First-principles data

- TiNa₂TeO₆ in R3, biaxially strained by -1.6% in the (0001) plane: hybrid DFT (HSE06) (remark: without LO-TO splitting) ω_max(Γ) 740 cm-1
- NbTaV₂N₄ in P3m1: DFT-PBEsol (remark: without LO-TO splitting) ω_max(Γ) 693 cm-1
- scheelite-type LuVO4 in I41/a, at 10 GPa: DFT-PBEsol (remark: without LO-TO splitting) ω_max(Γ) 857 cm-1 [measured: LuVO4 (I41/a) at ambient pressure: highest zone-centre phonon = 830 cm⁻¹ (Raman)]
- Ti in P6/mmm: MACE-MPA-0 (machine-learned potential) (remark: without LO-TO splitting) ω_max(Γ) 180 cm-1
- CdK₄P₂ in R3̄m: DFT-PBEsol (remark: without LO-TO splitting) ω_max(Γ) 344 cm-1 [measured: highest zone-centre phonon = 355 cm⁻¹ (powder, far-infrared absorption)]
- Cu₂GeS₃ in Imm2: DFT (r2SCAN) (remark: without LO-TO splitting) ω_max(Γ) 398 cm-1
- Ta₂SrBaN₂Se₄ in I4mm: SevenNet-0 (machine-learned potential) (remark: without LO-TO splitting) ω_max(Γ) 1057 cm-1
- Al₂Ge in P6₃/mmc: rVV10 (remark: without LO-TO splitting) ω_max(Γ) 383 cm-1
- WRh2Cu in Pmmm: PET-MAD-S 1.6 (machine-learned potential) (remark: without LO-TO splitting) ω_max(Γ) 224 cm-1
- h-BN in P63/mmc, +1.5% uniaxial strain along [1-100], other dimensions held: r2SCAN+rVV10 (remark: without LO-TO splitting) ω_max(Γ) 1339 cm-1 [measured: unstrained BN (hexagonal, AA' stacking, P63/mmc): highest zone-centre phonon = 1367 cm⁻¹ (infrared spectroscopy)]
- Ag₄S₃O₃ in P1, +2% (100) biaxial strain, out-of-plane dimension fixed: DFT-PBEsol (remark: without LO-TO splitting) ω_max(Γ) 509 cm-1
- Ca4SSe3 in Cmmm, -2.4% biaxial strain in the (001) plane: DFT (r2SCAN) (remark: without LO-TO splitting) ω_max(Γ) 277 cm-1
- Al₅Hf in Cmmm, +2% [001] uniaxial strain, lateral dimensions fixed: PET-OMat-S (machine-learned potential) (remark: without LO-TO splitting) ω_max(Γ) 289 cm-1
- AlGa₃InN₅ in R3m: GFN1-xTB (tight binding) (remark: without LO-TO splitting) ω_max(Γ) 520 cm-1
- VPd7 in I4/mmm, -1% uniaxial strain along [110]: GFN1-xTB (tight binding) (remark: without LO-TO splitting) ω_max(Γ) 203 cm-1
- WNb₂CN₂ in Amm2: hybrid DFT (HSE06) (remark: without LO-TO splitting) ω_max(Γ) 655 cm-1
- Ga₆Se₅S in P3m1: DFT (LDA) (remark: without LO-TO splitting) ω_max(Γ) 337 cm-1
- Cd₃Zn₂S₂Te₃ in Imm2: DFT (r2SCAN) (remark: without LO-TO splitting) ω_max(Γ) 290 cm-1
- CuRbTe in P6₃/mmc: PET-OMat-S+D3(BJ) (machine-learned potential) (remark: without LO-TO splitting) ω_max(Γ) 174 cm-1
- V8Au in I4/mmm: DFT-PBEsol (remark: without LO-TO splitting) ω_max(Γ) 342 cm-1
- Ag₄SrBaGe₂Si₂ in Amm2: SevenNet-l3i5 (machine-learned potential) (remark: without LO-TO splitting) ω_max(Γ) 319 cm-1
- K₄Na₂PBi in P6̄m2: DFT-PBEsol (remark: without LO-TO splitting) ω_max(Γ) 172 cm-1
- SnScIO₆ in P312: DFT (r2SCAN) (remark: without LO-TO splitting) ω_max(Γ) 649 cm-1
- In7Pb2 in P-31m: PET-OMat-S (machine-learned potential) (remark: without LO-TO splitting) ω_max(Γ) 79 cm-1
- CsCa4P2As in P4/mmm: DFT (LDA) (remark: without LO-TO splitting) ω_max(Γ) 291 cm-1
- ordered Hf₀.₅Zr₁.₅Au in P4mm: PET-OMAD-S (machine-learned potential) (remark: without LO-TO splitting) ω_max(Γ) 200 cm-1
- Fe3PbGe2 in P-6m2, on the lattice of Fe3Sn2Pb: DFT-PBEsol (remark: without LO-TO splitting) ω_max(Γ) 226 cm-1
- CdP₂ in I4₁22: DFT-PBEsol (remark: without LO-TO splitting) ω_max(Γ) 446 cm-1 [measured: CdP2 (P43212): highest zone-centre phonon = 465.7 cm⁻¹ (single crystal, infrared reflectance)]
- BSF in P2₁/m: vdW-DF3-opt1 (remark: without LO-TO splitting) ω_max(Γ) 1227 cm-1
- CsBC in P6̄m2: DFT-PBEsol (remark: without LO-TO splitting) ω_max(Γ) 744 cm-1
- Al₃Au₄Hf in P4/mmm: PET-OMat-S (machine-learned potential) (remark: without LO-TO splitting) ω_max(Γ) 240 cm-1
- Ga₅In₃Se₅S₃ in P3m1, at a pressure of 1 GPa: r2SCAN+D3(BJ) (remark: without LO-TO splitting) ω_max(Γ) 326 cm-1